WZ indium phosphide, -0.8% biaxial strain in the (11-20) plane
functional: WC
atomic volume: 25.1 Å³/atom
observed: unstrained InP (F-43m): volume = 25.27 Å³/atom (diffraction)

LiInTe2 [P-3m1], -0.75% uniaxial strain along [11-20]
functional: LDA
remark: without LO-TO splitting
top zone-centre optical mode: 258 cm^-1

CoAgSe2 [C2/m]
functional: MVS
remark: doubtful: the gap is so narrow that the bands may be crossed or inverted
theoretical bandgap: 0.13 eV

Pd2Y2Ge [Immm]
functional: PBEsol+DMFT
theoretical bandgap: 0.00 eV

Ca2BaP2 [P-3m1]
functional: ωB97X
theoretical minimum vertical band gap: 6.707 eV

ZnRh3Sr2 [R-3m]
functional: PBEsol
E_form: -0.30 eV/atom

AgY2Cd [P4/mmm], +2.4% biaxial strain in the (001) plane
functional: PBEsol
D(E) averaged from about 0.2 eV below to about 0.2 eV above EF: 0.939 states/eV per atom
mean Fermi velocity ⟨vF⟩: 3.073 10⁵ m/s
mean in-plane normal stress in the tension-positive convention: 2.025 GPa

ordered Si0.25Ge0.75 [R-3m]
functional: MACE-MPA-0 (machine-learned potential)
lowest optical-branch frequency at the BZ center (negative for an imaginary mode): 57.99 cm^-1